Calculated properties

Compound, Symmetry, System, Method, Remark, Result, expt.
rhombohedral BaBi2Li4, R-3m, -, HSE06, -, calculated smallest valence-to-conduction band gap at the same k-point 1.188 eV, -
orthorhombic zinc silicon phosphide, Fdd2, -, r2SCAN, -, orientationally averaged effective hole mass (harmonic average) 0.295 m_e, "ZnSiP2 (I-42d): hole mass = 0.4 m_e (300 K, Hall effect)"
MgScHfFe, P4mm, -, PET-OMat-S (machine-learned potential), -, ΔH_f -0.10 eV atom⁻¹, -
trigonal Ba5Nb4O15, P-3m1, -, DD-PBE0, -, calculated energy band gap 4.42 eV, "band gap = 3.59 eV (powder, UV-vis diffuse reflectance)"
PtCu3Al, R3m, "neutral Pt vacancy, 35-atom cell", GAM, -, mean density of states in a window of roughly ±0.4 eV centred on E_F 0.394 states/eV per atom, -
monoclinic Ga5In2P7, Cm, "substitutional Hf on the In site (site 2 of 2), substituted fraction x = 1/4", LDA, doubtful: it includes the strain energy of another functional's geometry, substitutional energy 0.36 eV, -
monoclinic Ni3PtSi4 (010), P21/m, 6.8-Å-thick slab, r²SCAN+rVV10, -, electron work function 4.86 eV, -
orthorhombic Al3Au2NiSc2Zr, Amm2, -, optB86b-vdW, doubtful: it includes the strain energy of another functional's geometry, ΔH_f -0.74 eV atom⁻¹, -
cubic magnesium nitride, Ia-3, "substitutional Pt on the Mg site, substituted fraction x = 1/24", HSE06, -, lattice constant a 9.934 angstrom; relative change in volume per atom 0.412 %, -
orthorhombic Co5GaNi2, Amm2, "neutral Co on the Ni site (site 1 of 2), calculated in a cell of 32 atoms", r2SCAN, -, mean density of states in a window of roughly ±0.4 eV centred on E_F 0.792 states/eV per atom; spin polarization near E_F -61.02 %; total spin moment m_s of the cell 40.39 μB; maximum spin magnetic moment on a single atom 1.991 μB, -
tetragonal GaKPo2 (101), I4/mcm, 8.2-Å-thick slab, WC, -, IP 4.30 eV, -
hexagonal N4Ta3V, P-6m2, "neutral vacancy on the vanadium sublattice, 32-atom cell, μ_i = μ_i(pure element)", r²SCAN+rVV10, doubtful: it includes the strain energy of another functional's geometry, formation energy 4.33 eV, -